Simulation summary

| compound | space group | case | functional | remark | result | measured |
|---|---|---|---|---|---|---|
| MgZn3O4 | I4/mmm | (100) face, 6.4-Å-thick slab | HISS | - | calculated smallest direct gap 4.321 eV | Mg0.25Zn0.75O (alloy, wurtzite, P63mc): band gap = 3.8 eV (film, 300 K, optical absorption) |
| Ca4FeMn2C5 | C2/m | - | PET-OMat-S (machine-learned potential) | - | shear modulus (Hill average) 32.45 GPa; Young's modulus (Hill average) 83.96 GPa; highest zone-centre vibration of the computed cell 1544 cm⁻¹; Poisson's ratio (Hill average) 0.294; longitudinal speed of sound in a polycrystal 5.851 km/s; transverse speed of sound in a polycrystal 3.162 km/s | - |
| AgBiSF2 | Cmcm | (100) surface, 7.6 Å film | SG4 | doubtful: it includes the strain energy of another functional's geometry | surface energy 0.2 J/m² | - |
| MnFe2PdNi2 | P4/mmm | (110) face, 3.7-Å-thick slab | r2SCAN+rVV10 | - | net moment 2.1 μB per atom | - |
| Pb4SeTe3 | Pm | Sb at the Pb position (site 3 of 4), 1 in every 16 substituted | GGA-PBEsol | - | substitution energy 1.1 eV | - |
| Mn6BGe2 | P-62m | neutral vacancy on the Mn sublattice (13-fold site), 27-atom cell, chemical potentials of the pure elements | r²SCAN | - | defect formation energy 1.5 eV | - |
| LiAgBi2ZrO4Se2 | I-4m2 | - | r2SCAN0 | - | calculated band gap 2.6 eV | - |
| La5SnTe4 | I4/m | (100) face, 10.2-Å-thick slab | r²SCAN | - | work function 2.8 eV | - |
| Fr2AgSbCl6 | Fm-3m | neutral vacancy on the Cl sublattice, 30 atoms per supercell | GGA-PBEsol | - | net spin moment of the cell 1 μB; largest spin moment on one atom 0.330 μB | - |
| LaPd2Ga | R-3m | (11-20) face, 8.8-Å-thick slab | WC | - | work function 3.8 eV | - |
| Ge4SiC | I-4m2 | neutral vacancy on the C sublattice, 30 atoms per supercell | MVS | - | density of states within about 0.4 eV of the Fermi level 0.191 states/eV per atom | - |
| V3Fe2 | P4/mmm | (101) face, 11.2-Å-thick slab | r2SCAN+rVV10 | doubtful | net moment 0.5 μB per atom | - |
| Pt2Si | P31m | Nb substituting for Pt (4-fold site), 1 in 18 | PBEsol+DMFT | - | largest lasting moment of a d shell in the paramagnet 0.232 μB; largest instantaneous moment of a d shell 1.725 μB | - |
| La5Si3O | P63/mcm | Cl at the O position, 1 in every 4 substituted | HSE | - | density of states within about 0.4 eV of the Fermi level 0.475 states/eV per atom | - |
| TaSiP | - | (100) film, about 8 Å thick (on the ordered crystal's own axes), with Nb for the outermost Ta | HSE | - | work function 4.7 eV | - |
| NbSiSb | P4/nmm | (101) face, 9.9-Å-thick slab | PET-MAD-S 1.6 (machine-learned potential) | - | surface energy 1.7 J/m² | - |
| Pd5CuAs | P4/mmm | neutral antisite Pd on the Cu sublattice, 28-atom cell, chemical potentials of the pure elements | HSE | doubtful: it includes the strain energy of another functional's geometry | defect formation energy 0.3 eV | - |
| Sn2Te3 | R-3m | P at the Te position (3-fold site), 1 in every 21 substituted | HSE | doubtful: it includes the strain energy of another functional's geometry | substitution energy 1.0 eV | - |
| Ni6SnTe2 | I4mm | (100) surface, 3.7 Å film | HSE | - | density of states within about 0.2 eV of the Fermi level 0.458 states/eV per atom | - |
| MnIr3 | P-6m2 | (11-20) face, 6.7-Å-thick slab | DFT-LDA | doubtful | density of states within about 0.2 eV of the Fermi level 1.375 states/eV per atom; spin polarisation near the Fermi level 17.25 %; largest spin moment on one atom 3.496 μB | - |
| Ca2Pt2In | C2/c | (100) face, 19.3-Å-thick slab | optB88-vdW | - | work function 3.5 eV | - |
| Pb3CdTe4 | R-3m | neutral antisite Cd on the Te sublattice (next to 3 Cd and 3 Pb), 32 atoms per supercell | GGA-PBEsol | - | calculated widest gap near the Fermi level 0.285 eV; calculated gap between filled and empty levels 0.000 eV | - |
| ScTl2InBr6 | R3 | neutral Tl vacancy (site 2 of 2), 30-atom cell | r²SCAN | - | net spin moment of the cell 1 μB; largest spin moment on one atom 0.360 μB | - |
| Zn4S3Te | P-4m2 | Hg at the Zn position (next to 4 S), 1 in every 16 substituted | HSE | - | calculated widest gap near the Fermi level 1.923 eV; calculated gap between filled and empty levels 1.923 eV | - |
| MgHfZn2 | Fm-3m | - | MS0 | - | density of states within about 0.4 eV of the Fermi level 0.323 states/eV per atom | - |
| Ba2TiRuO6 | Fm-3m | - | r²SCAN | - | bulk modulus 183 GPa | - |
| HfNiAuAl | P-3m1 | (10-10) face, 11.0-Å-thick slab | GGA-PBEsol | - | surface energy 2.3 J/m² | - |
| ReFeP | - | (010) film, approximately 8 Å thick, with Cr on the outermost Fe sites | r²SCAN | - | density of states within about 0.2 eV of the Fermi level 0.644 states/eV per atom; spin polarisation near the Fermi level 10.80 %; largest spin moment on one atom 3.213 μB | - |
| L12-ordered CrPt3 | - | Au at the Pt position, 1 in every 24 substituted | r²SCAN | - | substitution energy 0.6 eV | - |
| Sr2CaBN3 | P4/mmm | (110) surface, 7.8 Å film | GW (G0W0@r2SCAN) | - | calculated band gap 2.4 eV | - |
| SrAu4Sb | F-43m | neutral O in an interstitial position, 24 atoms per supercell | GGA-PBEsol | - | density of states within about 0.4 eV of the Fermi level 0.301 states/eV per atom | - |
| Ti2WGe2 | P4/mbm | neutral vacancy on the Ti sublattice, 30-atom cell, chemical potentials of the pure elements | r2SCAN+SOC | doubtful: it includes the strain energy of another functional's geometry | defect formation energy 3.0 eV | - |